Simulation summary

| crystal | space group | system | theory | remark | result | observed |
|---|---|---|---|---|---|---|
| V₂Ag₃Au₅ | Amm2, #38 | - | BEEF-vdW | - | spin polarisation of the electronic states near the Fermi level 22.02 %; maximum spin magnetic moment on a single atom 1.936 Bohr magnetons | - |
| Ti₃RuAg₄ | P4/mmm, #123 | - | r2SCAN meta-GGA | doubtful | spin polarisation of the electronic states near the Fermi level 9.95 % | - |
| Ni₅Ag₃ | Cmmm, #65 | constrained to the Pd₅Ag₃ lattice | MVS | - | spin polarisation of the electronic states near the Fermi level -79.35 %; maximum spin magnetic moment on a single atom 0.769 Bohr magnetons | - |
| ZrNiCuZn | F4̄3m, #216 | constrained to the TiNiCuZn lattice | HISS | - | spin polarisation of the electronic states near the Fermi level -3.00 %; maximum spin magnetic moment on a single atom 0.157 Bohr magnetons | - |
| Tl₂VF₆ | Fm3̄m, #225 | - | optB88-vdW | - | spin polarisation of the electronic states near the Fermi level 100 %; maximum spin magnetic moment on a single atom 0.954 Bohr magnetons | - |
| TiMo₂CN₂ | P3m1, #156 | - | mBEEF | - | spin polarisation of the electronic states near the Fermi level -49.31 %; maximum spin magnetic moment on a single atom 0.327 Bohr magnetons | - |
| MoAu₅ | Cmmm, #65 | - | DFT (PBEsol) | not the ground state | spin polarisation of the electronic states near the Fermi level -14.34 %; G_VRH 34.62 GPa; aggregate Young's modulus Y (VRH) 97.45 GPa; maximum spin magnetic moment on a single atom 1.359 Bohr magnetons; polycrystalline Poisson's ratio ν (Hill average) 0.407; longitudinal wave speed cL in a polycrystal 3.531 km/s | - |
| PrMn₂Ge₂ | I4/mmm, #139 | - | MS1 | - | spin polarisation of the electronic states near the Fermi level 21.60 %; maximum spin magnetic moment on a single atom 2.350 Bohr magnetons | ordered moment 3.23 μB (for Mn, 10 K, neutron diffraction) |